Computed values

Calculations on AlB2P2Sb in P3m1 with GW (G0W0 from PBE) yield a calculated Eg (direct) of 1.140 eV.
With PBE, we obtain for CuHg3S4 in Pmm2 (-2% isotropic strain within the (010) plane) an electronic density of states near the Fermi level (within about 0.2 eV) of 0.385 states/eV per atom.
With PBE, we obtain for BaSrTi2O6 in Amm2 (under +3.6% shear between [010] and [001]) (remark: doubtful) a hole effective mass (harmonic mean over directions) of 1.232 m_0.
With LDA, we obtain for Ni2FeCo in Pmm2 an electronic density of states near the Fermi level (within about 0.2 eV) of 0.962 states/eV per atom, a ⟨vF⟩ of 2.690 10⁵ m/s, a degree of spin polarisation around EF of -62.77 % and a maximum spin magnetic moment on a single atom of 2.518 Bohr magnetons.
Calculations on Cu2AuAl in Fm-3m with r²SCAN yield an electronic density of states near the Fermi level (within about 0.2 eV) of 0.248 states/eV per atom and a ⟨vF⟩ of 12.99 10⁵ m/s.
Calculations on GeF2 in P212121 with PET-MAD-S 1.6 (machine-learned potential) yield an average volume per atom of 16.7 Å³/atom. Experimentally, it has a volume of 16.73 Å³/atom (diffraction).
Calculations on ZnSnO2 in P4mm with PBE+D3 (remark: doubtful) yield a hole effective mass (harmonic mean over directions) of 1.086 m_0.
Calculations on InGa2AlO6 in R3 (+1.2% isotropic strain within the (0001) plane) with PBEsol yield a static dielectric constant of 14.7.
Calculations on CoNi3Si8 in Pm-3m (+6.75% shear strain between [001] and [110]) with PBE yield a mean nearest-neighbour (NN) spacing of 2.303 angstrom, a smallest first-neighbour distance of cobalt of 2.287 angstrom and a longest center-to-vertex distance in the Co coordination polyhedron of 2.362 angstrom.
With LDA, we obtain for Pt2Se3Te in P-3m1 an average volume per atom of 20.9 Å³/atom.
With PBE, we obtain for Ti2NbN3 in P-3m1 a lattice constant a of 3.036 angstrom, a unit-cell edge length c of 7.504 angstrom, a crystallographic density Dx of 6.394 g cm⁻³, a mean nearest-neighbour (NN) spacing of 2.137 angstrom, a smallest first-neighbour distance of niobium of 2.201 angstrom and a longest center-to-vertex distance in the Nb coordination polyhedron of 2.201 angstrom.
With CHGNet 0.3.0+D3(BJ) (machine-learned potential), we obtain for WMoS2Se2 in R3m (external pressure of 2 GPa) an average volume per atom of 18.0 Å³/atom.
Calculations on ZrSiO4 in P321 with PBEsol yield an average volume per atom of 20.4 Å³/atom. In the lab, ZrSiO4 (I41/amd) shows a volume of 10.94 Å³/atom (diffraction).
With PBE, we obtain for SrPbTi2O6 in Fm-3m (remark: doubtful) a hole effective mass (harmonic mean over directions) of 1.434 m_0.
Calculations on SrCrGa3 in P21/m with PBE yield a calculated E_CBM − E_VBM over the mesh k-points only (may exceed the true Eg, taken as 0 if below 0.1 eV) of 0.00 eV.
Calculations on BaEuSi4 in P-3m1 with PBE yield an electronic density of states near the Fermi level (within about 0.2 eV) of 0.536 states/eV per atom, a degree of spin polarisation around EF of 38.44 %, a Hill shear modulus of 37.27 GPa, a Young's modulus E in the Hill approximation of 91.64 GPa, a second-order elastic constant C11 of 125.1 GPa and a second-order elastic constant C12 of 47.06 GPa.
Calculations on InTe in P63/mmc (-3.6% isotropic strain within the (0001) plane) with PBEsol+D3(BJ) yield a strain energy of 19.94 meV atom⁻¹ and an average of the two in-plane principal stresses (tension taken as positive) of -2.834 GPa.
With PBEsol, we obtain for InC in Fm-3m an enthalpy of formation of 1.42 eV per atom.
With MACE-MPA-0 (machine-learned potential), we obtain for CdZnW2O8 in P2 (under +1.5% shear between [001] and [010]) a strain energy of 0.498 meV atom⁻¹ and a shear component of the stress tensor of 0.855 GPa.
With PBE, we obtain for perovskite KNiF3 an average volume per atom of 13.2 Å³/atom.
Calculations on SrAg4BaO4 in C2 with vdW-DF-cx (remark: doubtful: it includes the strain energy of another functional's geometry) yield an enthalpy of formation of -1.21 eV per atom.
Calculations on Rb2PtC2 in P-3m1 with HSEsol yield a calculated band gap of 1.70 eV.
With PBEsol, we obtain for Ti6BSnSi in P-6 a lattice constant a of 6.903 angstrom, a unit-cell edge length c of 3.338 angstrom, a crystallographic density Dx of 5.363 g cm⁻³ and a mean nearest-neighbour (NN) spacing of 2.496 angstrom.
Calculations on La2WS6 in R-3 with rSCAN (remark: doubtful: it includes the strain energy of another functional's geometry) yield an enthalpy of formation of -1.49 eV per atom.